formula & space group & case & theory & remark & result & experiment \\
\hline
monoclinic ordered Hf$_{0.75}$Zr$_{0.25}$PdGe & Pm & +1% (001) biaxial strain, out-of-plane dimension fixed & DFT-r2SCAN & - & calculated E$_g$ 0.00 eV & - \\
MnCu2TeO6 & R3 & - & DFT-HSE06 & - & max. atomic spin moment m$_s$ 3.620 μ_B & - \\
C2Cl6Br5SeTa & Cmc21 & - & rVV10 & - & lowest ω$_{opt}$(Γ) (< 0 if imaginary) 13.14 1/cm & - \\
Sn2PtSe6 & C2/m & +2% biaxial strain in the (001) plane, other dimensions held & DFT-HSE06 & - & calculated E$_g$ 1.05 eV & - \\
rhombohedral cadmium telluride (CdTe) & R-3m & - & HSE06+D3 & - & cell volume per atom 32.9 A^3/atom & CdTe (F-43m): volume 34.01 Å³/atom (diffraction) \\
Hg2Pb3SnS6 & P3m1 & - & N12-SX & - & calculated smallest direct gap 0.893 eV & - \\
hexagonal WMo$_2$Se$_6$ & P-6m2 & -1.5% (0001) biaxial strain & rev-vdW-DF2 & - & total energy per atom referenced to zero strain 6.661 meV/atom; mean in-plane stress σ$_∥$ (positive = tensile) -3.335 GPa & - \\
tetragonal C$_4$H$_{12}$Cl$_2$CoN$_{20}$ & P4nc & at 4 gigapascals & DFT-PBEsol & doubtful & hole effective mass m$_h$* harmonically averaged over directions 1.084 mₑ & - \\
tetragonal CoAuCu$_2$In$_8$ & I4/mmm & - & DFT-PBEsol & without LO-TO splitting & highest optical phonon frequency at Γ 204 1/cm & - \\
Hf2Cu2PbSiAs2 & P-4m2 & on the lattice of Hf2Cu2GeSiAs2 & DFT-r2SCAN & - & elastic tensor component C$_{33}$ 219.4 GPa; elastic tensor component C$_{44}$ 74.08 GPa; ν$_H$ 0.284; longitudinal wave speed c$_L$ in a polycrystal 5.007 km/s; aggregate shear-wave velocity V$_S$ 2.752 km/s; elastic Debye temperature θ$_D$ 361.7 K & - \\
monoclinic ZrPtS$_4$ & P2/m & uniaxially strained by -0.5% along [001] & HSE06+D3 & - & cell volume per atom 20.9 A^3/atom & - \\
monoclinic Ag$_2$ZnGa$_2$S$_5$ & Cm & -0.5% (001) biaxial strain & DFT-PBEsol & - & hole effective mass m$_h$* harmonically averaged over directions 0.723 mₑ; total energy per atom referenced to zero strain 0.309 meV/atom; mean in-plane stress σ$_∥$ (positive = tensile) -0.409 GPa & - \\
monoclinic ordered Zn$_{0.6}$Cd$_{0.2}$Hg$_{0.2}$Se$_{0.2}$Te$_{0.8}$ & Pm & uniaxially strained by +1.5% along [010] & Stillinger-Weber (force field) & - & cell volume per atom 29.3 A^3/atom & - \\
rhombohedral CsNa$_2$As & R-3m & - & AM05 & - & total energy with respect to the Pmmn structure 37.60 meV/atom & - \\
tetragonal ScZrP$_2$ & P4/mmm & - & DFT-PBEsol & - & lowest ω$_{opt}$(Γ) (< 0 if imaginary) 138.7 1/cm & - \\
monoclinic C$_7$H$_8$S & P2$_1$ & - & r2SCAN+D3(BJ) & - & mean distance between the S site and its first-shell neighbors 1.348 Å & - \\
orthorhombic zinc telluride (ZnTe) & Pnma & at 0.5 gigapascals & DFT-PBEsol & - & cell volume per atom 27.9 A^3/atom & ZnTe (F-43m) at ambient pressure: volume 28.22 Å³/atom (diffraction) \\
D019 trititanium aluminide & - & +2.4% (10-10) biaxial strain, out-of-plane dimension fixed & DFT-r2SCAN & - & calculated E$_g$ 0.00 eV & unstrained Ti3Al (P63/mmc): band gap 0 eV (metallic, no gap) \\
tetragonal Mn$_3$Co$_4$Ga & P4/mmm & - & PET-OMat-S (machine-learned potential) & - & ΔH$_f$ -0.14 eV per atom & - \\
tetragonal vanadium disulfide (VS$_2$) & P4$_2$/mnm & under +1.12% shear between [001] and [110] & DFT-r2SCAN & - & average nearest-neighbor distance ⟨d$_{NN}$⟩ 2.289 Å; min. S–1NN distance 2.286 Å; maximum first-shell S–neighbour separation r$_{max}$ 2.393 Å & - \\
rhombohedral Pb$_2$CdSnS$_4$ & R-3m & - & HISS & - & calculated smallest direct gap 0.950 eV; hole effective mass m$_h$* harmonically averaged over directions 0.301 mₑ & - \\
orthorhombic Pb$_2$In$_2$O$_5$ & Immm & - & DFT-r2SCAN & doubtful & hole effective mass m$_h$* harmonically averaged over directions 2.208 mₑ & - \\
triclinic C$_{10}$H$_{18}$Br$_2$N$_4$S$_2$Sn & P-1 & ε = +2.4% along [010], all other strain components zero & r2SCAN+D3(BJ) & - & average nearest-neighbor distance ⟨d$_{NN}$⟩ 1.215 Å & - \\
orthorhombic VFeIrNi & Pmmm & +1% (001) biaxial strain & DFT-r2SCAN & doubtful & density of states within about 0.2 eV of the Fermi energy 0.487 states/eV per atom; average v$_F$ 3.635 10⁵ m/s; degree of spin polarisation around E$_F$ -68.23 %; max. atomic spin moment m$_s$ 2.844 μ_B; total energy per atom referenced to zero strain 2.214 meV/atom; mean in-plane stress σ$_∥$ (positive = tensile) 2.965 GPa & - \\
tetragonal ZrGa$_3$ & I4/mmm & - & DFT-r2SCAN & - & elastic tensor component C$_{13}$ 49.95 GPa; elastic tensor component C$_{33}$ 202.6 GPa; elastic tensor component C$_{44}$ 83.33 GPa; ν$_H$ 0.200; longitudinal wave speed c$_L$ in a polycrystal 5.500 km/s; aggregate shear-wave velocity V$_S$ 3.369 km/s & - \\
orthorhombic Cu$_2$ZnSiS$_2$Se$_2$ & Fmm2 & at 12 gigapascals & DFT-HSE06 & - & calculated E$_g$ 2.53 eV & - \\
monoclinic zinc antimonate (ZnSb$_2$O$_6$) & C2/m & at 20 gigapascals & M05 & - & calculated E$_g$ 3.81 eV & ZnSb2O6 (tri-rutile, P42/mnm) at ambient pressure: band gap 3.38 eV (single crystal, optical absorption) \\
tetragonal ZrPt$_4$Au$_4$ & I4/mmm & - & DFT (LDA) & doubtful: it includes the strain energy of another functional's geometry & ΔH$_f$ -0.32 eV per atom & - \\
trigonal RbHgTlCl$_6$ & P312 & with the lattice vectors of CsHgTlCl$_6$ & HSE12s & - & effective mass of electrons 0.84 mₑ & - \\
Ga6As3P2Sb & Cm & +3% uniaxial strain along [001] & DFT-PBEsol & doubtful & n at 589 nm 4.332; k at 589 nm 1.579 & - \\
AlAsS2 & P2/c & at 3 GPa & DFT-r2SCAN & - & cell length a 7.869 Å; lattice parameter b 3.367 Å; c 5.846 Å; ρ 3.677 g/cm3; average nearest-neighbor distance ⟨d$_{NN}$⟩ 2.382 Å; min. As–1NN distance 2.497 Å & - \\
tetragonal Hf$_3$VFe$_4$ & P4/mmm & - & DFT-r2SCAN & doubtful & magnetic moment 0.29 μB per atom & - \\